Simulation summary

δ-TaN; PBEsol (remark: doubtful); electronic DOS in a window of about ±0.2 eV centered on the Fermi energy: 0.369 states/eV per atom
willemite-II Si3N4 (I-43d, No. 220), +2% isotropic strain within the (001) plane; vdW-DF-C09; calculated minimum direct energy gap: 3.911 eV; vs measured: unstrained Si3N4 (Fd-3m): band gap = 4.85 eV (powder, soft X-ray emission and absorption)
orthorhombic MnCoPdNi (Pmmm, No. 47), +0.5% isotropic strain within the (001) plane; PBEsol; volume per atom: 12 Å3/atom
W2Se3S, sheet, -1% biaxial strain in its plane; Stillinger-Weber (force field); elastic strain energy: 2.980 meV per atom; average in-plane stress (tensile positive): -1.598 N/m
WSSe, atomically thin sheet; RPBE; average electron effective mass: 0.41 m_0
tetragonal ZrNbN2 (P4/mmm, No. 123); rev-vdW-DF2; calculated E_g: 0.0 eV
AuIn2Sn2Sb (R3m), +2.4% biaxial strain in the (0001) plane; PET-MAD-S 1.6 (machine-learned potential); volume per atom: 28 Å3/atom
CrB-type VB, (001) plane strained biaxially by +1.5%, remaining dimensions unchanged; SCAN; electronic DOS in a window of about ±0.2 eV centered on the Fermi energy: 0.298 states/eV per atom; mean magnitude of the group velocity on the Fermi surface: 3.922 10⁵ m/s
rhombohedral ordered Cd0.6Hg0.4Te (R3m, No. 160), at p = 1.5 GPa; PBE; a-axis lattice constant: 4.636 Å; unit-cell parameter c: 56.61 Å; ρ_calc: 6.509 g cm⁻³; average nearest-neighbor distance ⟨d_NN⟩: 2.834 Å; shortest Cd–neighbor distance in the first coordination shell: 2.830 Å; d_max from Cd to its first coordination shell: 2.835 Å
monoclinic Y2O3 (C2/m, No. 12); PBE; S-wave velocity of the polycrystalline material: 3.426 km/s; Debye temperature from elastic constants: 473.5 K; vs measured: Y2O3 (Ia-3): transverse speed of sound = 3.712 km/s (polycrystal, 99.7% dense, ultrasonic); Y2O3 (cubic, Ia-3): Debye temperature = 465 K (single crystal)
rhombohedral MnPSe3 (R-3, No. 148), at p = 8 GPa; rSCAN; net magnetization: 0.0 μB/atom
monoclinic ordered Si0.5Sn0.5 (Pm, No. 6); PBEsol; volume per atom: 27 Å3/atom
wurtzite InAs; PET-MAD-S 1.6 (machine-learned potential); volume per atom: 28 Å3/atom; vs measured: InAs (F-43m): volume = 27.79 Å³/atom (diffraction)
wurtzite ZnO (P63mc), +1.5% biaxial strain in the (0001) plane; PBE; lattice strain Δd/d_0 of the (0001) planes: -1.407 %
trigonal ordered Hg0.5Zn0.5S (P3m1, No. 156), at p = 3 GPa; PBE; volume per atom: 22 Å3/atom
trigonal ordered MgCl1.5Br0.5 (P3m1, No. 156); PBE+D3; relative permittivity ε_r (electronic contribution, averaged over directions): 3.060